Simulation summary

We ran GW (G0W0@PBE) on Ga3AlN4 (P3m1, #156) (at 5 GPa) and found that its calculated E_g^dir is 3.820 eV. When Ga3AlN4 (alloy, P63mc) is measured, the band gap is 3.95 eV (film, 106 nm, 300 K, spectroscopic ellipsometry). We ran EAM (force field) on Co2Ni2Cu4Al7 (P3m1) (-3.6% biaxial strain in the (0001) plane) (remark: doubtful: it relaxed to a cell whose proportions differ from the given one's by over 8%) and found that its E(ε) − E(0) is 20.50 meV atom⁻¹ and its avg. in-plane stress (+ = tension) is -5.726 GPa. We ran MACE-MPA-0 (machine-learned potential) on CoCuAl2 (R3m, #160) and found that its minimum optical phonon frequency ω_min at the Γ point (imaginary modes negative) is 94.14 cm^-1. We ran DFT (LDA) on CsCl-type ruthenium monosilicide and found that its longitudinal sound velocity v_l (polycrystalline) is 7.142 km s⁻¹, its transverse sound velocity v_t of the polycrystalline aggregate is 3.700 km s⁻¹ and its Debye temperature derived from elastic moduli is 535.8 K. When ZnNTe3 (C2/m) is calculated with PBE+D3(BJ), the a-axis length is 6.371 Å, the unit-cell parameter b is 10.86 Å, the lattice parameter c is 7.210 Å, the ρ is 6.528 g/cm³ and the angle between the a and c axes of the conventional cell is 109.5 deg. We ran optB88-vdW on Au2GeS3 (Cc, #9) and found that its calculated E_g^dir is 0.309 eV. When CrNbCN (R3m, #160) is calculated with PET-OMat-S (machine-learned potential), the heat of formation is -0.4 eV/atom. When GaAlAsSb (P3m1, #156) is calculated with DFT (LDA), the minimum optical phonon frequency ω_min at the Γ point (imaginary modes negative) is 46.45 cm^-1. We ran DFT-PBE on HfZr2TaO8 (P-4m2, #115) (remark: doubtful) and found that its D(E) averaged from about 0.4 eV below to about 0.4 eV above E_F is 0.306 states/eV per atom. We ran DFT-PBEsol on CeC3O6H3 (R3m, #160) (-1% (0001) biaxial strain) and found that its net spin moment is 0.1 μB per atom. We ran GFN1-xTB (tight binding) on rock-salt silicon carbide (Fm-3m, #225) (+2% (001) biaxial strain) and found that its E(ε) − E(0) is 10.56 meV atom⁻¹ and its avg. in-plane stress (+ = tension) is 8.701 GPa. We ran DFT-r2SCAN on MgLa2BiO6 (R-3, #148) (at 4 GPa) and found that its calculated band-gap energy is 0.0 eV. We ran DFT-PBEsol on a 2D sheet of chromium(III) oxychloride and found that its ionization potential is 5.5 eV. We ran PET-OMat-S+D3(BJ) (machine-learned potential) on NbTi2VO8 (Cm, #8) (remark: without LO-TO splitting) and found that its ω_max(Γ) is 850 cm^-1. We ran PBE+D3(BJ) on Tl2Ga2Se3Te (P3m1) (+1.2% uniaxial strain along [11-20]) and found that its E(ε) − E(0) is 0.501 meV atom⁻¹ and its tension-positive uniaxial stress is 0.550 GPa. We ran rVV10 on In4S3Te3 (C2/m) (+2% biaxial strain in the (100) plane) (remark: doubtful) and found that its D(E) averaged from about 0.2 eV below to about 0.2 eV above E_F is 0.224 states/eV per atom. We ran DFT-r2SCAN on Ni2P3O10 (P21/m, #11) and found that its net spin moment is 0.0 μB per atom. When AlB3N4 (Imm2, #44) (at 1.5 GPa) is calculated with GFN1-xTB (tight binding) (remark: doubtful: it relaxed to a cell whose proportions differ from the given one's by over 8%; without LO-TO splitting), the ω_max(Γ) is 1454 cm^-1. When WMo3Ir2Pt2 (Pmm2) is calculated with DFT-PBEsol, the a-axis length is 4.433 Å, the unit-cell parameter b is 5.471 Å, the lattice parameter c is 4.860 Å, the ρ is 17.56 g/cm³ and the ⟨d_NN⟩ is 2.721 Å. When aluminum nitride (under uniaxial strain of +3.6% in the [11-20] direction) is calculated with HSE06@PBE, the calculated E_g^dir is 5.103 eV. When unstrained AlN (wurtzite, P63mc) is measured, the band gap is 6.2 eV (300 K, direct). We ran DFT-PBE on ZnSiN2 (R3m) (-1% biaxial strain in the (0001) plane) and found that its a-axis length is 3.055 Å, its lattice parameter c is 15.77 Å, its ρ is 4.750 g/cm³, its ⟨d_NN⟩ is 1.784 Å, its shortest Zn–neighbor distance in the first coordination shell is 1.946 Å and its d_max from Zn to its first coordination shell is 2.129 Å. When Ge3N4 (P31c) is calculated with DFT-PBEsol, the low-frequency dielectric constant is 10. In the lab, Ge3N4 (phase not stated) shows a static permittivity of 6.5 (film). When NaCl-type tin selenide (+1.6% (001) biaxial strain, out-of-plane dimension fixed) is calculated with SevenNet-l3i5 (machine-learned potential), the E(ε) − E(0) is 5.321 meV atom⁻¹ and the avg. in-plane stress (+ = tension) is 1.832 GPa. When In5BN4P2 (P3m1, #156) (+1% (0001) biaxial strain) is calculated with SevenNet-0+D3(BJ) (machine-learned potential), the atomic volume is 17 Å3/atom. When SiGe (Pmm2, #25) (+3% (001) biaxial strain) is calculated with DFT (LDA), the a-axis length is 4.023 Å, the unit-cell parameter b is 12.06 Å, the lattice parameter c is 5.355 Å, the ρ is 3.863 g/cm³, the ⟨d_NN⟩ is 2.397 Å and the shortest Ge–neighbor distance in the first coordination shell is 2.408 Å. We ran AM05 on Nb4CrN5 (R-3m, #166) (remark: doubtful: it includes the strain energy of another functional's geometry) and found that its heat of formation is -1.1 eV/atom. When silica (Ama2, #40) is calculated with DFT-r2SCAN, the atomic volume is 15 Å3/atom. As measured, SiO2 (P3221) has a volume of 12.54 Å³/atom (diffraction). We ran PBE0 on GeSi2O6 (C222, #21) (+1% strain along the [001] axis, no transverse cell relaxation) and found that its calculated band-gap energy is 7.3 eV. We ran PET-OMat-S (machine-learned potential) on Ge6O (P-31m) (at 20 GPa) and found that its atomic volume is 15 Å3/atom. When matlockite-type calcium hydride bromide (+2% (001) biaxial strain, out-of-plane dimension fixed) is calculated with PBE+D3(BJ), the E(ε) − E(0) is 4.773 meV atom⁻¹ and the avg. in-plane stress (+ = tension) is 1.924 GPa. We ran DFT-HSE06 on wurtzite cadmium sulfide (P63mc, #186) and found that its calculated band-gap energy is 2.3 eV. In the lab, it shows a band gap of 2.42 eV. We ran DFT-PBEsol on niobium carbide (P63/mmc, #194) and found that its minimum optical phonon frequency ω_min at the Γ point (imaginary modes negative) is 241.6 cm^-1.